Compound & Space group & Case & Functional & Result & observed \\
\hline
Pb$_2$RuSrO$_6$ (001) & P2$_1$/c & 12.4 Å slab & PBEsol & calculated band gap 0.00 eV & - \\
PtCo$_2$Mo & I$\bar{4}$m2 & - & PBEsol & electronic DOS in a window of about ±0.2 eV centered on the Fermi energy 1.075 states/eV per atom; average electron speed at the Fermi level 2.561 10⁵ m/s; near-E$_F$ spin polarization -31.85 %; modulus of rigidity (Hill average) 130.2 GPa; polycrystalline Young's modulus (Hill) 338.1 GPa; elastic constant C$_{11}$ 379.0 GPa & - \\
Ag2GaS3 & Cc & Se substituting for S (site 3 of 3), 1 in 24 & r2SCAN & a-axis length 6.826 Å; b-axis lattice constant 12.17 Å; unit-cell parameter c 6.697 Å; mean dopant-site bond length (CN = 4) 2.550 Å; relative change in volume per atom 0.599 % & - \\
Ru$_7$Zr$_4$Ge$_6$ & Im$\bar{3}$m & - & HSE06 & electronic DOS in a window of about ±0.4 eV centered on the Fermi energy 0.218 states/eV per atom & - \\
PtRh$_3$ & Pm$\bar{3}$m & neutral Rh vacancy (VRh), Pt-rich environment, 32 atoms per supercell & r2SCAN+SOC & formation energy E$_f$ 1.40 eV & - \\
antifluorite potassium hexabromoiridate (111) & - & 17.6 Å slab & r2SCAN & average nearest-neighbor distance 2.716 Å; separation of the film's two opposite outermost atomic planes 14.74 Å; shortest interatomic distance d$_{min}$ 2.479 Å & - \\
CrCoS$_2$Br$_2$ & P2$_1$/m & atomically thin sheet, 1-layer slab & rev-vdW-DF2 & ionization energy 5.93 eV & - \\
ScGeTe$_3$ & - & Se-on-Te substitution (SeTe) (next to 3 Ge and 3 Sc) in a sheet, on 1 of 12 sublattice sites & r2SCAN & a-axis length 3.963 Å; b-axis lattice constant 7.298 Å; thickness d from the bottommost to the topmost atom 7.006 Å; mean dopant-site bond length (CN = 6) 3.059 Å; relative change in area per atom -0.362 % & - \\
Zn$_6$HgTe$_7$ & P1 & I-on-Te substitution (ITe) (site 1 of 7), on 1 of 14 sublattice sites & r2SCAN & calculated largest E$_g$ near the Fermi energy 1.276 eV; calculated HOMO-LUMO gap 0.000 eV & - \\
AgBa$_2$LiP$_2$ & P$\bar{6}$m2 & - & HSE06 & calculated minimum direct band gap 1.362 eV; orientationally averaged effective hole mass (harmonic average) 0.203 m_e & - \\
Y2Pd2Al & P4/mbm & - & PBEsol & bulk modulus 97 GPa & - \\
D019 trinickel aluminide & - & - & HSE12 & electronic DOS in a window of about ±0.4 eV centered on the Fermi energy 0.298 states/eV per atom; near-E$_F$ spin polarization -20.29 %; largest on-site spin moment 0.643 Bohr magnetons & Ni3Al (cubic Cu3Au type (L1_2), Pm-3m): ordered moment = 0.075 μB (for Ni, magnetisation) \\